SCAN run on hexagonal AlNiP (space group P6₃/mmc, no. 194), keeping the MgNiP lattice finished: net spin moment = 0.00 Bohr magnetons per atom
r²SCAN run on orthorhombic MnIr₂ (space group Cmmm, no. 65), uniaxial [010] strain of +3.6%, laterally clamped finished: net spin moment = 0.95 Bohr magnetons per atom
LDA+SOC run on tetragonal Fe₅Ni (space group P4/mmm, no. 123), +3% axial strain in the [001] direction (remark: not the ground state) finished: net spin moment = 2.07 Bohr magnetons per atom
r²SCAN run on La2Cr2O3Se2 (space group I4/mmm), on the lattice of La2Cr2O3S2 finished: net spin moment = 0.89 Bohr magnetons per atom
TM run on tetragonal TaVCo₂Sb₂ (space group P-4m2, no. 115) finished: net spin moment = 0.33 Bohr magnetons per atom
WC run on Fe2Pd3Au (space group P4/mmm) finished: net spin moment = 1.16 Bohr magnetons per atom
PBEsol+SOC run on rhombohedral titanium(III) chloride (TiCl₃) (space group R-3, no. 148), at 3 gigapascals finished: net spin moment = 0.25 Bohr magnetons per atom
vdW-DF run on tetragonal Ag₂CoSnS₄ (space group I-42m, no. 121), +1.6% biaxial strain parallel to (100) finished: net spin moment = 0.00 Bohr magnetons per atom
r²SCAN run on monoclinic MnCu₂SnTe₃Se (space group Cm, no. 8) finished: net spin moment = 0.62 Bohr magnetons per atom
DFT-LDA run on cubic MgTiNi₂ (space group Fm-3m, no. 225), keeping the MgZrNi₂ lattice finished: net spin moment = 0.00 Bohr magnetons per atom
HSE run on cubic ZrIrCoAl (space group F-43m, no. 216), +2.4% biaxial strain parallel to (001) finished: net spin moment = 0.25 Bohr magnetons per atom
HISS run on MnGaSn (space group I4mm) finished: net spin moment = 0.00 Bohr magnetons per atom
HSE run on Fe2CoPd3 (space group P2/m) finished: net spin moment = 1.68 Bohr magnetons per atom
GGA-PBEsol run on monoclinic Fe₂Sb₂O₇ (space group C2/m, no. 12) (remark: not the ground state) finished: net spin moment = 0.75 Bohr magnetons per atom
HSE run on RuTiAl (space group I4mm), +4.5% shear strain between [110] and [001] finished: net spin moment = 0.33 Bohr magnetons per atom
HSE run on cubic VIrSb (space group F-43m, no. 216), at 2.5 gigapascals finished: net spin moment = 0.33 Bohr magnetons per atom
r²SCAN run on FeCo2Pb (space group Fm-3m), on the lattice of FeCo2Ge finished: net spin moment = 1.48 Bohr magnetons per atom
DFT-LDA run on trigonal Fe₂Co (space group P-3m1, no. 164), +1.5% biaxial strain parallel to (0001) finished: net spin moment = 2.27 Bohr magnetons per atom
DFT-LDA run on L12 CrPt₃ (space group Pm-3m, no. 221), +0.75% biaxial strain parallel to (001) finished: net spin moment = 0.65 Bohr magnetons per atom [measured: unstrained CrPt3 (Cu3Au type, Pm-3m): saturation moment per atom = 0.545 μB (0 K, ordered state)]
HSE run on tetragonal LaMnFeSi₂ (space group I-4m2, no. 119) finished: net spin moment = 1.38 Bohr magnetons per atom
DFT-LDA run on Mn2CoGe (space group F-43m), -2% biaxial strain in the (001) plane finished: net spin moment = 0.75 Bohr magnetons per atom [measured: unstrained Mn2CoGe (F-43m): saturation moment per atom = 0.7475 μB (polycrystal, 5 K, SQUID)]
GGA-PBEsol run on tetragonal PdPt₅Fe₂ (space group I4/mmm, no. 139) (remark: not the ground state) finished: net spin moment = 1.07 Bohr magnetons per atom
PBEsol+SOC run on monoclinic gadolinium pyrosilicate (Gd₂Si₂O₇) (space group C2/m, no. 12), at 10 gigapascals finished: net spin moment = 1.26 Bohr magnetons per atom
DFT-LDA run on Ni3Sn-type Ni₃In finished: net spin moment = 0.12 Bohr magnetons per atom
GGA-PBEsol run on hexagonal TiAg₃ (space group P6₃/mmc, no. 194), +1% biaxial strain parallel to (0001) finished: net spin moment = 0.23 Bohr magnetons per atom
GGA-PBEsol run on Li3UO4 (space group I4/mmm), +2% uniaxial strain along [100] finished: net spin moment = 0.12 Bohr magnetons per atom
DFT-LDA run on inverse Heusler Fe₂CoGa finished: net spin moment = 1.42 Bohr magnetons per atom [measured: Fe2CoGa (L2_1, Fm-3m): saturation moment per atom = 1.27 μB]
LAK run on tetragonal MnSnN₂ (space group I-42d, no. 122) (remark: not the ground state) finished: net spin moment = 1.25 Bohr magnetons per atom
LDA+U+SOC run on tetragonal GdPt₅Al₂ (space group I4/mmm, no. 139) finished: net spin moment = 0.88 Bohr magnetons per atom
GGA-PBEsol run on trigonal MnHgS₂ (space group P3m1, no. 156) finished: net spin moment = 1.25 Bohr magnetons per atom
GGA-PBEsol run on hexagonal Fe₃Pt₃Sb₂As (space group P-6, no. 174), keeping the Fe₃Ni₃Sb₂As lattice finished: net spin moment = 0.68 Bohr magnetons per atom
LDA+SOC run on hexagonal Hf₂TiMnAl₃ (space group P6mm, no. 183) finished: net spin moment = 0.19 Bohr magnetons per atom